Calculated properties

PBE run on Na₆Cl₅Br (space group Cmmm) finished: lowest zone-center optical phonon frequency (negative if imaginary) = 61.90 cm-1, average electronic part of the relative permittivity = 2.542, orientationally averaged refractive index in the long-wavelength limit = 1.594
vdW-DF-cx run on NbNi₃ (space group Pmmn), +1.2% biaxial strain in the (010) plane finished: density of states within about 0.2 eV of the Fermi energy = 0.660 states/eV per atom, energy relative to the unstrained structure = 4.542 meV atom⁻¹, direction-averaged in-plane stress σip (positive for tension) = 4.879 GPa
PET-OMAD-S (machine-learned potential) run on In₃P₂Sb (space group P3m1), +2% biaxial strain in the (0001) plane finished: energy relative to the unstrained structure = 7.010 meV atom⁻¹, direction-averaged in-plane stress σip (positive for tension) = 1.925 GPa
mBJ run on MgCdZn₄O₆ (space group Cm), -0.8% uniaxial strain along [010] finished: harmonic mean of the directional hole effective masses = 1.171 m_e
PET-OMat-S (machine-learned potential) run on ZrTiNi₂Si₄ (space group Pm), +4.5% biaxial strain in the (010) plane, other dimensions held finished: energy relative to the unstrained structure = 46.41 meV atom⁻¹, direction-averaged in-plane stress σip (positive for tension) = 10.52 GPa
PBEsol run on InGaPAs (space group P3m1), -1.6% biaxial strain in the (0001) plane finished: ε⊥ (normal to the (0001) plane) = 0.772 %
PBE run on MgCd2Zn2Se5 (space group C2/m) finished: mean bond length between the Se site and its 6 nearest neighbours = 2.784 Å
PBEsol run on K₂Hg₃Sn₂S₈ (space group C2) finished: ρ_calc = 4.729 g/cc, average nearest-neighbor distance = 2.492 Å, lattice parameter a = 9.869 Å, unit-cell edge length b = 8.506 Å, length of lattice vector c = 9.840 Å, interaxial angle β in the conventional cell = 93.50 degrees [experiment: K2Hg3Sn2S8 (α, orthorhombic, Aea2): density = 4.816 g/cm³ (X-ray density)]
PBEsol run on Hf₂Zr₂AuCu (space group C2/m), -1.5% biaxial strain in the (010) plane finished: first-shell Zr bond distance (max.) = 3.258 Å, ε⊥ (normal to the (010) plane) = 1.561 %
PBEsol run on gallium nitride, two-dimensional (2D) nanosheet finished: electron affinity (EA) = 3.2 eV
Stillinger-Weber (force field) run on HgCdSSe (space group Pmm2) finished: lowest zone-center optical phonon frequency (negative if imaginary) = 90.05 cm-1
r2SCAN run on Nb4Zr2C3 (space group C2/m), on the lattice of Nb4V2C3 finished: average nearest-neighbor distance = 2.145 Å, mean bond length between the Zr site and its 3 nearest neighbours = 2.213 Å
r2SCAN run on Ba₂ZrMoO₆ (space group Fm3̄m), -3.6% uniaxial strain along [111] (remark: doubtful) finished: largest single-site spin moment (m_max) = 0.986 μ_B
PBE run on FeMnAs (space group P4₂/nmc), on the lattice of LiMnAs finished: magnetic moment = 1.0 μB/atom
PBE run on AgInI₂, two-dimensional (2D) nanosheet, +1.6% uniaxial strain along a shortest lattice vector, other dimensions held finished: energy relative to the unstrained structure = 0.397 meV atom⁻¹, uniaxial membrane stress (negative in compression) = 0.188 N/m
LDA run on CoAl₂ (space group P3̄m1), spins alternating (0001) planes finished: magnetic moment = 0.0 μB/atom
r2SCAN run on aluminum antimonide (space group R3̄m), at 4 GPa finished: lowest zone-center optical phonon frequency (negative if imaginary) = 68.80 cm-1
PBE+D3(BJ) run on AgO₄I (space group I4̄2m), +2% biaxial strain in the (001) plane (remark: without LO-TO splitting) finished: top zone-centre optical mode = 762 cm-1
PBEsol run on HfTi2NbN4 (space group P2/m), at 16 GPa finished: mean atomic volume = 10 A^3/atom
r2SCAN run on 6H-ZnS (space group P63mc), started as P63mc finished: mean atomic volume = 20 A^3/atom [experiment: ZnS (16-layer polytype, P63mc): volume = 19.78 Å³/atom (diffraction)]
rigid-ion Morse (force field) run on GeSiO4 (space group Cmmm), +2% biaxial strain in the (001) plane (remark: without LO-TO splitting) finished: top zone-centre optical mode = 973 cm-1
PBE run on RuPt₃GeSi₃ (space group Pm) finished: mean bond length between the Ru site and its 10 nearest neighbours = 2.668 Å
WC run on Ta₄V₂C₃N₃ (space group P6̄2m) finished: density of states within about 0.4 eV of the Fermi energy = 0.551 states/eV per atom
GW (G0W0@PBE) run on Ga₂AlAs₃ (space group Imm2), +1.6% uniaxial strain along [010] finished: calculated energy gap = 1.3 eV